Computed values

At the r2SCAN level, Cu$_{2}$CeLiAs$_{2}$ (space group P-3m1, No. 164) (remark: the magnetic order is undecided) shows a maximum local magnetic moment of 0.97 μB, a saturation magnetic polarisation J$_{s}$ of 0.11 T, an unsigned degree of spin polarisation at E$_{F}$ of 63 % and an energy by which FM order is favored over the best competing order of 4 meV per magnetic atom.
According to r2SCAN, Mo$_{3}$NbSc$_{17}$O$_{36}$ (space group P1, No. 1) (remark: the magnetic order is undecided) has a maximum local magnetic moment of 0.50 μB, a saturation magnetic polarisation J$_{s}$ of 0.04 T and an energy by which FM order is favored over the best competing order of 0.0 meV per magnetic atom.
At the r2SCAN level, Co$_{2}$FeY$_{2}$ (space group Immm, No. 71) shows a maximum local magnetic moment of 2.78 μB, a saturation magnetic polarisation J$_{s}$ of 0.00 T, an unsigned degree of spin polarisation at E$_{F}$ of 0.00 % and an energy by which FM order is favored over the best competing order of -38 meV per magnetic atom.
According to r2SCAN, Mg15Hf48CrN16 (space group Fmm2) (remark: the magnetic order is undecided) has a maximum local magnetic moment of 3.26 μB, a saturation magnetic polarisation J$_{s}$ of 0.00 T, an unsigned degree of spin polarisation at E$_{F}$ of 0.00 % and an energy by which FM order is favored over the best competing order of -2 meV per magnetic atom.
According to HSE06, orthorhombic MoCaO$_{3}$ has a maximum local magnetic moment of 0.98 μB, a saturation magnetic polarisation J$_{s}$ of 0.00 T and an energy by which FM order is favored over the best competing order of -106 meV per magnetic atom.
At the r2SCAN level, Ta$_{7}$RuZn$_{8}$O$_{28}$ (space group P1, No. 1) (remark: the magnetic order is undecided) shows a maximum local magnetic moment of 1.46 μB, a saturation magnetic polarisation J$_{s}$ of 0.06 T and an energy by which FM order is favored over the best competing order of -1 meV per magnetic atom.
At the r2SCAN level, eta-Cu$_{2}$Ti$_{4}$O (remark: the magnetic order is undecided) shows a maximum local magnetic moment of 0.38 μB, a saturation magnetic polarisation J$_{s}$ of 0.28 T, an unsigned degree of spin polarisation at E$_{F}$ of 23 % and an energy by which FM order is favored over the best competing order of 3 meV per magnetic atom.
According to r2SCAN, ReV$_{8}$Bi$_{7}$O$_{32}$ (space group P1, No. 1) (remark: the magnetic order is undecided) has a maximum local magnetic moment of 1.16 μB, a saturation magnetic polarisation J$_{s}$ of 0.07 T and an energy by which FM order is favored over the best competing order of 0.0 meV per magnetic atom.
According to r2SCAN, Sr3Co2O4Cl2 (space group I4/mmm) has a maximum local magnetic moment of 2.41 μB, a saturation magnetic polarisation J$_{s}$ of 0.00 T and an energy by which FM order is favored over the best competing order of -38 meV per magnetic atom.
At the r2SCAN level, Ti$_{3}$O$_{5}$ (trititanium pentoxide) (space group Cmcm, No. 63) shows a maximum local magnetic moment of 0.52 μB, a saturation magnetic polarisation J$_{s}$ of 0.25 T, an unsigned degree of spin polarisation at E$_{F}$ of 100 % and an energy by which FM order is favored over the best competing order of 5 meV per magnetic atom.
At the r2SCAN level, alpha-CoV2O6 (space group C2/m) (remark: the magnetic order is undecided) shows a maximum local magnetic moment of 2.48 μB, a saturation magnetic polarisation J$_{s}$ of 0.00 T and an energy by which FM order is favored over the best competing order of 0.0 meV per magnetic atom. Measurements on it find an ordered moment of 4.77 μB (for Co, including a large orbital part, at 4 K, by neutron diffraction, on a powder) and a saturation moment per atom of 0.5 μB (powder, in a saturating field, 2 K, SQUID-VSM).
At the HSE06 level, Pt$_{2}$CuS$_{4}$ (space group I4$_{1}$/amd, No. 141) shows a maximum local magnetic moment of 0.13 μB and a saturation magnetic polarisation J$_{s}$ of 0.05 T.